Formula  Symmetry  Theory  Result  experiment
O8 Se2 Sr1 U1  P-1, #2  HSE06+D3  calculated least direct gap 3.88 eV; density 5.34 g/cm³; energy above competing phases -9 meV/atom  -
Bi2 O6 S1  C2/c, #15  HSE06  calculated least direct gap 4.35 eV  -
Hg1 Mg2 S3  Cmc2<sub>1</sub>, #36  HSE06  calculated least direct gap 3.02 eV  -
Cd1 O4 Sr1 Zn2  I-42m, #121  HSE06  calculated least direct gap 2.61 eV  -
As3 S6 Y1  R-3, #148  HSE06  calculated least direct gap 2.60 eV; calculated band gap with spin-orbit coupling 2.50 eV  -
Ga4 Ge1 Sb2 Te1  I-42m, #121  r2SCAN+rVV10  calculated least direct gap 0.56 eV  -
clinopyroxene magnesium metagermanate  -  HSE06  calculated least direct gap 4.75 eV  MgGeO3 (Pbca): optical gap = 5.68 eV (polycrystal, 295 K, diffuse reflectance)
Ga1 La3 O6  Cmc2<sub>1</sub>, #36  HSE06  calculated least direct gap 5.62 eV; calculated band gap with spin-orbit coupling 5.47 eV  -
lithium orthothioborate  Pnma, #62  HSE06+D3  calculated least direct gap 4.06 eV; density 1.82 g/cm³; energy above competing phases 52 meV/atom  -
MgAl2O4 spinel  Fd-3m  r2SCAN  calculated least direct gap 6.21 eV  -
Ruddlesden–Popper Ba<sub>3</sub>Zr<sub>2</sub>O<sub>7</sub>  -  HSE06  calculated least direct gap 4.86 eV  -
trirutile zinc tantalate  -  HSE06  calculated least direct gap 4.51 eV; calculated band gap with spin-orbit coupling 4.51 eV; density 8.40 g/cm³; energy above competing phases 5 meV/atom  ZnTa2O6 (Pbcn): band gap = 4.36 eV
uranium difluoride dioxide  R-3m, #166  HSE06+D3  calculated least direct gap 5.11 eV; calculated band gap with spin-orbit coupling 4.64 eV; density 6.63 g/cm³; energy above competing phases -152 meV/atom  density = 6.37 g/cm³ (calculated from X-ray cell, X-ray diffraction)
Cd1 Cu2 Ge1 S2 Se2  C2, #5  HSE06  calculated least direct gap 1.20 eV; calculated band gap with spin-orbit coupling 1.18 eV  -
dicesium disulfide  Immm, #71  HSE06  calculated least direct gap 2.92 eV; calculated band gap with spin-orbit coupling 2.70 eV  -
HfPtSn  F-43m  HSE06  calculated least direct gap 2.47 eV; calculated band gap with spin-orbit coupling 1.14 eV  -
O4 Ru1 Zn1  P2/c, #13  HSE06  calculated least direct gap 1.28 eV; calculated band gap with spin-orbit coupling 1.18 eV  -
Zn3Al2Te6  R3  HSEsol  calculated least direct gap 2.53 eV; calculated band gap with spin-orbit coupling 2.22 eV; density 5.21 g/cm³; energy above competing phases 20 meV/atom  -
In3AlN4  Cm  r2SCANh  calculated least direct gap 1.37 eV; calculated band gap with spin-orbit coupling 1.38 eV; density 6.31 g/cm³; energy above competing phases 70 meV/atom  -
zircon-type thorium(IV) silicate  -  HSE06  calculated least direct gap 7.00 eV  -
lithium calcium germanate  I-42m, #121  HSE06  calculated least direct gap 6.23 eV  -
wurtz-stannite Li<sub>2</sub>CdGeO<sub>4</sub>  -  HSE06  calculated least direct gap 4.34 eV  -
Cu2 In2 S5 Zn1  C222<sub>1</sub>, #20  HSE06  calculated least direct gap 1.53 eV; density 4.56 g/cm³; energy above competing phases 2 meV/atom  -
Cd4 S1 Te3  Pmm2, #25  HSE06  calculated least direct gap 1.35 eV; calculated band gap with spin-orbit coupling 1.14 eV  -
Cd2 Mg1 Te3  Cc, #9  HSE06  calculated least direct gap 2.15 eV; calculated band gap with spin-orbit coupling 1.86 eV  -
Ba2 O6 Sr1 Te1  R-3, #148  r2SCANh  calculated least direct gap 5.41 eV; calculated band gap with spin-orbit coupling 5.28 eV; density 6.16 g/cm³; energy above competing phases -46 meV/atom  -
Ba2 Ca1 P2  Cmc2<sub>1</sub>, #36  HSE06  calculated least direct gap 1.63 eV; density 3.71 g/cm³; energy above competing phases -2 meV/atom  -
zircon-type hafnium(IV) silicate  -  HSE06  calculated least direct gap 7.71 eV; calculated band gap with spin-orbit coupling 7.31 eV  HfSiO4 (amorphous): band gap = 6.0 eV
Ba1 F2 O7 Si2 Y2  P-1, #2  HSE06  calculated least direct gap 6.93 eV  -
Ca4 Nb2 O9  P-3c1, #165  HSE06  calculated least direct gap 5.60 eV  -
AgZn2F5  C2/m  HSE06  calculated least direct gap 3.36 eV  -
O8 Ti1 Zr3  I-42m, #121  HSE06  calculated least direct gap 5.26 eV; calculated band gap with spin-orbit coupling 5.20 eV; density 5.67 g/cm³; energy above competing phases 34 meV/atom  -